With HSE06, we obtain for orthorhombic MoMg3P4 (Pmn2_1) (uniaxial [100] strain of +1%) (remark: without LO-TO splitting) a highest phonon wavenumber at q = 0 (without LO–TO splitting) of 435 cm⁻¹.
Calculations on LiIn2SbTe2 (I-4m2) (-1.5% biaxial strain in the (110) plane) with TM yield an E(ε) − E(0) of 1.847 meV/atom and a mean in-plane stress σ_∥ (positive = tensile) of -0.551 GPa.
With r2SCAN, we obtain for tetragonal PtSr3O4 (I4/mmm) a m_e* of 0.77 m_e.
With PBEsol, we obtain for BGa2As2Sb (P3m1) a V/N of 21 Å³ per atom.
With PBEsol, we obtain for orthorhombic CdLiRbSeS (C222_1) a calculated band gap of 1.7 eV.
Calculations on orthorhombic B3PAsSb (Imm2) with PBEsol yield a V/N of 14 Å³ per atom.
With optB86b-vdW, we obtain for tetragonal Ni4CoFeMn6 (I4/mmm) (remark: doubtful: it includes the strain energy of another functional's geometry) an enthalpy of formation of 0.1 eV/atom.
Calculations on orthorhombic Ag2O3 (disilver trioxide) (Fdd2) (uniaxial [001] strain of +3%) with PBEsol yield a softest optical mode frequency at q = 0 (negative if unstable) of 105.5 cm⁻¹.
Calculations on rhombohedral Ga7P6Sb (R3m) with SevenNet-l3i5 (machine-learned potential) (remark: without LO-TO splitting) yield a highest phonon wavenumber at q = 0 (without LO–TO splitting) of 338 cm⁻¹.
With PBEsol, we obtain for monoclinic Hf2NbTiCr2N6 (C2) a bulk modulus B of 268 GPa.
With vdW-DF-C09, we obtain for monoclinic SO2 (sulphur dioxide) (P2_1) (at 6 GPa) (remark: without LO-TO splitting) a highest phonon wavenumber at q = 0 (without LO–TO splitting) of 1141 cm⁻¹. In experiments on SO2 (Aea2) at ambient pressure, the highest zone-centre phonon is 1322 cm⁻¹ (infrared absorption).
Calculations on monoclinic ZnSn2PbTe4 (C2/m) with HSE06 yield an enthalpy of formation of -0.3 eV/atom.
With PBEsol, we obtain for orthorhombic Al3Zr2Ge (Pmm2) (remark: without LO-TO splitting) a highest phonon wavenumber at q = 0 (without LO–TO splitting) of 463 cm⁻¹.
With PBEsol, we obtain for hexagonal magnesium boron nitride (-3% (0001) biaxial strain) an E(ε) − E(0) of 17.01 meV/atom and a mean in-plane stress σ_∥ (positive = tensile) of -7.636 GPa.
With PBEsol, we obtain for chalcopyrite magnesium germanium phosphide a V/N of 22 Å³ per atom.
Calculations on rhombohedral ZnSiAs2 (zinc silicon arsenide) (R3m) with PBEsol yield a density of states N(E) averaged over approximately E_F ± 0.2 eV of 0.150 states/eV per atom.
With BEEF-vdW, we obtain for cubic CuAgSb (F-43m) a softest optical mode frequency at q = 0 (negative if unstable) of 100.5 cm⁻¹.
With OFR2, we obtain for orthorhombic AlB4N5 (Imm2) (at 6 GPa) a calculated band gap of 3.4 eV.
Calculations on CdIrF6 (R-3) with r2SCAN (remark: without LO-TO splitting) yield a highest phonon wavenumber at q = 0 (without LO–TO splitting) of 627 cm⁻¹.
With HSE06, we obtain for La3RuZn2 (P4/mmm) (-0.8% biaxial strain in the (001) plane) a softest optical mode frequency at q = 0 (negative if unstable) of 50.56 cm⁻¹.
With PBEsol, we obtain for NaAg2AlCl6 (R3) an elastic-constant Debye temperature T_D of 197.8 K.
Calculations on triclinic LiS8 (P-1) (at 4.5 GPa) with HSE06+D3(BJ) yield a calculated band gap of 0.0 eV.
Calculations on orthorhombic Ti2Na2RbCsO6 (Amm2) (uniaxial [100] strain of +3.6%) with PBE0-1/3 yield a calculated band gap of 6.8 eV.
With MACE-MPA-0 (machine-learned potential), we obtain for cubic GaZnCoCu (F-43m) (remark: without LO-TO splitting) a highest phonon wavenumber at q = 0 (without LO–TO splitting) of 193 cm⁻¹.
With HSE06, we obtain for tetragonal Ta2SrBaO6 (P4/mmm) ([001], [110] shear strain component = +1.2%) a density of states N(E) averaged over approximately E_F ± 0.2 eV of 0.210 states/eV per atom, an E(ε) − E(0) of 0.359 meV/atom and a shear stress of 0.730 GPa.
With HSE06, we obtain for rhombohedral MoNiO3 (R-3) (-1% (0001) biaxial strain) (remark: doubtful: the run may have ended in a false, metastable or unconverged electronic or spin state) a density of states N(E) averaged over approximately E_F ± 0.2 eV of 0.205 states/eV per atom, a spin polarization near the Fermi level of 98.42 % and a maximum local spin moment of 1.645 μ_B.
Calculations on tetragonal AuV (P4/nmm) (at the lattice parameters of TiAu) with LDA yield a magnetization M of 0.0 μ_B/atom.
Calculations on HfZrTiTe6 (P3m1) with r2SCAN+D3(BJ) (remark: without LO-TO splitting) yield a highest phonon wavenumber at q = 0 (without LO–TO splitting) of 254 cm⁻¹.
With HSE06, we obtain for trigonal GeSi2 (P-3m1) (at 1.5 GPa) a calculated band gap of 1.1 eV.
With HSE06, we obtain for ottemannite (tin sesquisulfide) (uniaxial [010] strain of +1%) a calculated smallest direct gap of 1.653 eV, an E(ε) − E(0) of 0.572 meV/atom and a σ_uniaxial (tensile > 0) of 0.710 GPa.
With HSE06, we obtain for orthorhombic Cs2H2FCl3 (Fmm2) (uniaxial [100] strain of +1.2%) a calculated smallest direct gap of 6.105 eV.
Calculations on tetragonal NiCu2W (I4/mmm) with LDA yield an enthalpy of formation of 0.3 eV/atom.